Calculated properties

WSeS in P-6; DFT-HSE06; calculated band-gap energy 1.25 eV; vs measured: WSeS (P3m1): optical gap = 1.9 eV (film, 1 layer, 0 K, photoluminescence)
Mg4BeSi10O25 in P2/c; DFT-r2SCAN; D$_{calc}$ 2.71 g cm⁻³; formation energy ΔE$_{cp}$ relative to the most competing phases 55 meV/atom; crystal binding energy relative to isolated atoms 6.20 eV per atom
Cs4Te3S3 in P1; DD-RSH-CAM with spin-orbit coupling; calculated bandgap difference (lowest direct − fundamental, DD-RSH-CAM) 0.04 eV
ordered PtSe$_{0.2}$S$_{0.8}$ in P4$_{2}$/m, #84; DFT-HSE06; calculated band-gap energy 1.65 eV
IInPbSe in R3m, #160; DFT-HSE06; calculated direct gap E$_{g}$^dir 0.82 eV; calculated band gap including spin-orbit coupling 0.30 eV
CdCu$_{2}$Mg$_{2}$Te$_{4}$ in P-3m1, #164; r²SCAN+rVV10; bulk modulus B$_{0}$ 59 GPa
Pr4As3 in I-43d, (310) surface; r²SCAN+rVV10; γ$_{surf}$ 1.20 J/m²
Cd$_{5}$HgO$_{6}$ in C2/m, #12; Boltzmann equation in r²SCAN; mean relative spectral width of the phonon modes at room temperature from Boltzmann transport theory at the r²SCAN level 7.66 %
sulvanite Cu3VS4 in P-43m; DFT-HSE06; calculated direct gap E$_{g}$^dir 2.38 eV
As$_{2}$GaInSr in P6$_{3}$mc, #186; DFT-r2SCAN; cell volume per atom 26.5 Å³/atom
BeO$_{5}$Si$_{2}$ in Ccc2, #37; DFT-r2SCAN; G 59 GPa; Young's modulus 141 GPa
Ga$_{2}$GeN$_{4}$Zn in Pmc2$_{1}$, #26; DFT-r2SCAN; lattice contribution to the thermal conductivity along a at room temperature (Boltzmann transport, r2SCAN functional) 72.49 W m-1 K-1; lattice contribution to the thermal conductivity along b at room temperature (Boltzmann transport, r2SCAN meta-GGA) 74.23 W m-1 K-1; c-axis lattice thermal conductivity at room temperature from the Boltzmann transport equation with r2SCAN 73.53 W m-1 K-1; mean free path above which phonons carry half of the heat at room temperature (Boltzmann transport, r²SCAN) 451.7 nm; lattice contribution to the thermal conductivity at room temperature (directional average, single isotope per element, r2SCAN + BTE) 79.25 W m-1 K-1; r2SCAN BTE 4ph share of heat-carrying phonon scattering at room temperature 3.3 %
Ga$_{2}$GeRe in P4$_{2}$/mnm, #136; DFT-HSE06; calculated band-gap energy 0.67 eV
O$_{4}$SbTa in Pna2$_{1}$, #33; DFT-HSE06; calculated band gap including spin-orbit coupling 4.15 eV; formation energy ΔE$_{cp}$ relative to the most competing phases -25 meV/atom; vs measured: band gap = 3.7 eV (powder, diffuse reflectance)
(0001) Pt$_{3}$Rb$_{4}$S$_{5}$ surface in P6$_{3}$/mcm, #193; DFT-r2SCAN; γ$_{surf}$ 0.16 J/m²
OsRe$_{2}$Zr$_{6}$ in Cmcm, #63; DFT-r2SCAN; ΔH$_{f}$ -0.28 eV per atom
MoTc4Si3 in I4/mcm; DFT-r2SCAN; bulk modulus B$_{0}$ 276 GPa
HfO$_{4}$V in Pca2$_{1}$, #29, temperature: 300; Boltzmann equation in r²SCAN+U (remark: without scattering by spins); average lattice thermal conductivity at room temperature (r2SCAN+U) 2.90 W m-1 K-1; lattice thermal conductivity along the least conductive direction at room temperature (BTE, r2SCAN+U) 2.50 W m-1 K-1; ratio of maximum to minimum directional lattice thermal conductivity at room temperature from the Boltzmann transport equation with r2SCAN+U 1.33
MgN$_{4}$P$_{2}$ in R-3, #148; DFT-r2SCAN; cell volume per atom 10.7 Å³/atom
Br$_{2}$InK in P2$_{1}$/m, #11; r²SCAN+rVV10; net magnetic moment μ 0.00 μB/atom
(010) F$_{4}$H$_{2}$KMg$_{2}$Na surface in Immm, #71; DFT-r2SCAN; γ$_{surf}$ 0.54 J/m²
Hg2SbOF6 in Fd-3m; r²SCAN+rVV10; calculated band-gap energy 0.00 eV
GaLa$_{3}$O$_{6}$ in Cmc2$_{1}$, #36, temperature: 300; DFT-HSE06; largest eigenvalue of the κ$_{l}$ tensor at room temperature (HSE06 + BTE) 3.34 W m-1 K-1; isotopically pure mean κ$_{L}$ at room temperature (HSE06, BTE) 2.69 W m-1 K-1; fraction of the scattering of heat-carrying phonons arising from four-phonon (4ph) processes in an HSE06 Boltzmann transport calculation at room temperature 8.9 %; cutoff MFP giving half of the total lattice thermal conductivity at room temperature by the BTE with the HSE06 hybrid functional 34.9 nm; 300 K lattice thermal conductivity (LTC) along a from the Peierls–Boltzmann equation using HSE06 2.65 W m-1 K-1; phononic thermal conductivity κ$_{ph}$ parallel to the crystallographic b axis at room temperature from the BTE at the HSE06 level 2.09 W m-1 K-1
Ga$_{3}$GeO$_{6}$ in Ia-3, #206; r²SCAN, from the optical spectrum; Drude plasma energy ħω_p 2.11 eV
CeHfO$_{4}$ in P-4m2, #115; DFT-HSE06; calculated direct gap E$_{g}$^dir 3.89 eV; calculated band gap including spin-orbit coupling 3.74 eV; D$_{calc}$ 8.81 g cm⁻³; formation energy ΔE$_{cp}$ relative to the most competing phases 88 meV/atom
zinc-blende BP in F-43m, #216; an optimally tuned hybrid; calculated band-gap energy 2.06 eV; vs measured: band gap = 2.1 eV (indirect)
Mg2CdB2 in R-3m, spin-orbit: if heavy; DFT-r2SCAN; logarithmic average phonon frequency ω$_{log}$ in r2SCAN, including any spin-orbit correction 20.0 meV; λ$_{ep}$⟨(ħω)²⟩ in r²SCAN, including any correction for spin–orbit coupling 615 meV²
Ni$_{3}$O$_{4}$ in Cmmm, #65; r²SCAN+U; G 89 GPa; Young's modulus 226 GPa
alpha-SnO in P4/nmm; r²SCAN with the gap of HSE06, with independent particles; extinction coefficient k of the film at 365 nm 0.88; film RI at 365 nm 3.64
F$_{2}$Ni in Pbcn, #60; hybrid HSE06, quasi-harmonic to first order; average linear thermal expansion coefficient at room temperature (HSE06) 10.7 ×10⁻⁶ K⁻¹; average linear CTE (300–1000 K, HSE06) 12.5 ×10⁻⁶ K⁻¹; thermodynamic Grüneisen parameter at room temperature calculated with the HSE06 hybrid functional 1.09; HSE06-calculated thermal pressure slope α$_{V}$·K$_{T}$ at room temperature 3.43 MPa/K; coefficient of thermal expansion α$_{a}$ at room temperature calculated with the HSE06 hybrid functional 13.2 ×10⁻⁶ K⁻¹; HSE06 α$_{b}$ at room temperature 10.6 ×10⁻⁶ K⁻¹; vs measured: F2Ni (rutile, P42/mnm): linear thermal expansion coefficient = 9 10⁻⁶/K (along c, 298 K), Grüneisen parameter = 0.883 (300 K, thermodynamic, from Hill average bulk modulus, ultrasonic pulse), linear thermal expansion coefficient = 7.2 10⁻⁶/K (in the basal plane, 298 K)
CuO$_{4}$Pd$_{3}$ in Pmna, #53, temperature: 300; r²SCAN+U; four-phonon scattering fraction for heat-carrying modes at room temperature from the Boltzmann transport equation with r2SCAN+U 8.6 %; mean free path at which the normalized cumulative κ$_{ph}$ reaches 0.5 at room temperature in r²SCAN+U BTE calculations 163.9 nm; Δκ$_{lat}$/κ$_{lat}$ on full isotopic enrichment of every element (r2SCAN+U, 300 K) 8.8 %
Be3Si6H8F6 in C2; DFT-r2SCAN; net magnetic moment μ 0.00 μB/atom